When rhombohedral zirconium disulfide (ZrS2) (No. 166) (biaxially strained by +3% in the (0001) plane) is calculated with GW (G0W0@r2SCAN), the calculated smallest direct gap is 2.446 eV.
When tetragonal AlB3N4 (No. 115) is calculated with B1WC, the calculated smallest direct gap is 4.732 eV.
When LiGaSe2 (I-42d) is calculated with WC, the calculated smallest direct gap is 2.052 eV. In the lab, LiGaSe2 (I-42d) shows a band gap of 3.3 eV (powder, diffuse reflectance).
When MgZnSeTe (Cc) is calculated with HSE06, the calculated smallest direct gap is 2.687 eV and the hole effective mass (harmonic mean over directions) is 0.440 m_e.
When In5GaSe3S3 (P3m1) (+2.25% biaxial strain in the (0001) plane, other dimensions held) is calculated with HSE06+D3(BJ), the calculated smallest direct gap is 1.005 eV, the strain energy Es is 8.859 meV per atom and the mean in-plane stress σ∥ (positive = tensile) is 2.322 GPa.
We ran DD-r2SCANH on orthorhombic Cs2ZrSe3 (No. 63) and found that its calculated smallest direct gap is 3.078 eV.
When SnPtS3Se (Cm) (+2% uniaxial strain along [001]) is calculated with MS-PBEl, the calculated smallest direct gap is 1.321 eV.
We ran PBEsol+U on trigonal MgZn2O3 (No. 164) and found that its calculated smallest direct gap is 2.225 eV. As measured, MgZn2O3 (alloy, P63mc) has a band gap of 3.99 eV (film, optical transmission).
We ran GW (G0W0@PBE) on Na2MgHgF6 (R3) (-1% uniaxial strain along [1-100]) and found that its calculated smallest direct gap is 6.101 eV.
We ran r2SCANh on orthorhombic LaLu3O6 (No. 31) (biaxially strained by +1% in the (100) plane) and found that its calculated smallest direct gap is 3.803 eV.
When CaZn2PCl3 (Pm) (on the lattice of CaZn2PBr3) is calculated with DD-PBE0, the calculated smallest direct gap is 4.021 eV.
We ran DD-r2SCANH on orthorhombic LaTaN2O (No. 46) and found that its calculated smallest direct gap is 2.203 eV. Experimentally, LaTaN2O (alloy, Imma) has a band gap of 2.0 eV (optical measurement).